{"formula": "Ba3In2O6", "sg": "No. 139", "case": "[100] axis strained uniaxially by -0.75%", "xc": "PBEsol", "volume [Å³/atom]": 17.1, "measured": "unstrained Ba3In2O6 (I4/mmm): volume = 17.33 Å³/atom (diffraction)"}
{"formula": "Cs2CaMn2Te4", "sg": "No. 12", "xc": "PET-OMat-S (machine-learned potential)", "volume [Å³/atom]": 38.0}
{"formula": "Cs3AsS4", "sg": "No. 217", "xc": "r2SCAN+D3(BJ)-ATM", "volume [Å³/atom]": 35.9}
{"formula": "C11b Cr2Al", "case": "[100] axis strained uniaxially by +1%", "xc": "r2SCAN", "volume [Å³/atom]": 12.4}